Within HSE06, a (110) slab of Ti2Ru3Ni2Al3 (space group No. 99) (4.3 Å film) is found to have a computed band-gap energy of 0.0 eV.
Within r2SCAN, a (11-20) slab of La2Pd2SiAs (space group No. 187) (8.6 Å film) is found to have a computed band-gap energy of 0.0 eV.
Within HSE06, a (010) slab of Hf4TiC2N3 (space group No. 71) (9.0 Å film) is found to have a computed band-gap energy of 0.0 eV.
AcCdAsO (space group No. 129) was studied in DD-r2SCANH, where its computed band-gap energy equals 1.8 eV.
A (100) slab of AgCuIn2Se4 (space group No. 121) (5.9 Å film) was studied in HSE06, where its computed band-gap energy equals 1.3 eV. When AgCuIn2Se4 (alloy, I-42d) is measured, the band gap is 1.09 eV (film, 300 K, optical transmission).
Within PBEsol, Ca3PClBr2 (space group P4/mmm) is found to have a computed band-gap energy of 1.5 eV.
Within TASK, SrLu2F8 (space group No. 12) is found to have a computed band-gap energy of 9.6 eV.
MgSnCoF6 (space group No. 149) was studied in HISS, where its computed band-gap energy equals 5.7 eV.
Within HSE06, a (100) film of Pd2Zn5 (about 13 Å thick, with Hg for the outermost Zn) is found to have a computed band-gap energy of 0.0 eV.
Ti2Ni2GeSi (space group No. 26) was studied in BEEF-vdW, where its computed band-gap energy equals 0.0 eV.
Within SCAN0, CdZn2HgSe3Te (space group No. 8) is found to have a computed band-gap energy of 2.0 eV.
Sc4Ni3PtSe14 (space group R-3m) was studied in HSE06, where its computed band-gap energy equals 0.0 eV.
Within GAM, a (010) slab of BaRu2Ge2 (space group No. 70) (15.7 Å film) is found to have a computed band-gap energy of 0.0 eV.
Within HSEsol, Rh4Ni (space group No. 87) is found to have a computed band-gap energy of 0.0 eV.
Within r2SCAN, a (100) slab of RhAg2Zn5 (space group No. 139) (9.8 Å film) is found to have a computed band-gap energy of 0.0 eV.
HfS2 (space group No. 12) was studied in RS-DDH, where its computed band-gap energy equals 1.8 eV. Measurements on HfS2 (CdI2-type layered hexagonal, P-3m1) find a band gap of 2.01 eV (single crystal, 300 K, optical absorption).